First-principles data

[r2SCAN] ScCd in Pm-3m, on the lattice of ScAg: elastic constant C44 = 81.20 GPa, Poisson's ratio (Hill average) = 0.316
[SevenNet-0 (machine-learned potential)] Rb4HfPtBr12 in P-3m1 (remark: without LO-TO splitting): highest zone-center phonon frequency = 200 cm⁻¹
[PBEsol] Ta4Co6RhCu in Cm, -1.6% biaxial strain in the (100) plane: volume = 12.5 Å³ per atom
[PBE] tin monoselenide, atomically thin sheet: mean in-plane Young's modulus of the sheet = 47.65 N/m
[revPBE] ordered Mg0.75Zn0.25O in P4/mmm (remark: doubtful: it includes the strain energy of another functional's geometry): energy relative to the R-3m structure = -1.34 meV/atom
[PBE] RuCoNi2Al4 in R-3m, +1.6% (0001) biaxial strain, out-of-plane dimension fixed: net magnetic moment = 0.16 μB per atom
[PET-OMat-S (machine-learned potential)] Hf2N2S in P63/mmc, -3% biaxial strain parallel to (0001): energy relative to the unstrained cell = 33.90 meV/atom, mean in-plane stress, positive in tension = -13.10 GPa
[rev-vdW-DF2] AgTlTeO3 in Iba2: lattice constant a = 11.15 Å, lattice constant b = 15.02 Å, lattice constant c = 5.084 Å, density = 7.612 g/cm³, mean distance to the nearest neighbour = 2.086 Å, shortest distance from Te to its first shell of neighbours = 1.906 Å [lab value: a = 10.745 Å (single crystal, single-crystal X-ray diffraction, on the paper's own axes)]
[vdW-DF-cx] nickel thiophosphate in C2/m, under uniaxial strain of +1% in the [100] direction (remark: not the ground state; doubtful): volume = 17.9 Å³ per atom
[PBEsol] ordered Hf0.5Zr0.5Si in P21/m: density = 7.968 g/cm³, mean distance to the nearest neighbour = 2.578 Å
[LDA] ordered Sn0.0625Ge0.1875Si0.75 in R3m: volume = 20.7 Å³ per atom
[r2SCAN] CdHgSTe in R3m, at 1 GPa: volume = 29.8 Å³ per atom
[PBE] α-Ga4GeO8: shortest distance from Ga to its first shell of neighbours = 1.844 Å, longest distance from Ga to its first shell of neighbours = 2.117 Å
[BLYP] YTe2I2, atomically thin sheet: calculated smallest direct gap = 1.184 eV
[GLLB-SC] Mg5ZnO6 in C2/m, under uniaxial strain of -3.6% in the [100] direction: hole mass (harmonic mean over directions) = 2.103 m_e
[optB88-vdW] BeSiP2 in P-6m2: density of states within about 0.2 eV of the Fermi level = 0.481 states/eV per atom, mean Fermi velocity = 6.246 10⁵ m/s
[LDA] WMoSeSTe2 in P3m1: calculated band gap = 0.49 eV
[r2SCAN] wurtzite gallium antimonide in P63mc, under uniaxial strain of -2.4% in the [11-20] direction: energy relative to the unstrained cell = 5.171 meV/atom, uniaxial stress, positive in tension = -2.378 GPa
[LDA] ordered AlP0.5As0.5 in R3m, under uniaxial strain of +3% in the [0001] direction: volume = 21.5 Å³ per atom
[PET-OMat-S (machine-learned potential)] Pt3NiGe2Si2 in Pm, under uniaxial strain of -2.4% in the [001] direction: energy relative to the unstrained cell = 3.449 meV/atom, uniaxial stress, positive in tension = -3.072 GPa
[GLLB-SC] Sb2SSeTe in R3m, +0.75% biaxial strain in the (0001) plane: mean electron effective mass = 0.27 electron masses
[PET-OMat-S (machine-learned potential)] In4Ga3P7 in R3m: formation energy = -0.28 eV per atom
[MACE-MPA-0 (machine-learned potential)] Fe9Co7 in Pm-3m, under uniaxial strain of -2.4% in the [110] direction: volume = 11.6 Å³ per atom
[PBEsol] FeCoNi2 in R3m, under 3 GPa: density of states within about 0.2 eV of the Fermi level = 1.196 states/eV per atom, spin polarisation near the Fermi level = -73.78 %, largest spin moment on one atom = 2.728 μB
[MACE-MPA-0+D3(BJ) (machine-learned potential)] C2S in P21/c, under uniaxial strain of -3% in the [100] direction: energy relative to the unstrained cell = 4.317 meV/atom, uniaxial stress, positive in tension = -3.306 GPa
[GW (G0W0 from PBE)] K3Bi in Fm-3m, at 2 GPa: calculated band gap = 1.32 eV
[r2SCAN] PdRu3Ge4 in Pm: density of states within about 0.2 eV of the Fermi level = 0.427 states/eV per atom
[r²SCAN+D3(BJ)] ZnAl2GeO6 in P-6m2, at 3 GPa: density of states within about 0.2 eV of the Fermi level = 0.073 states/eV per atom
[PBEsol] AgIn in P3m1, +1.6% uniaxial strain along [0001] (remark: doubtful): density of states within about 0.2 eV of the Fermi level = 0.320 states/eV per atom
[HSE06] GeSSe, atomically thin sheet: calculated band gap = 0.73 eV
[MACE-MPA-0 (machine-learned potential)] Cu2InGaO4 in P-3m1: shear modulus (Hill average) = 43.82 GPa, Young's modulus (Hill average) = 118.1 GPa, elastic constant C11 = 176.9 GPa, elastic constant C12 = 83.61 GPa, elastic constant C13 = 87.23 GPa, elastic constant C33 = 336.8 GPa
[r2SCAN] cadmium(II) fluoride, atomically thin sheet: ionization potential = 9.14 eV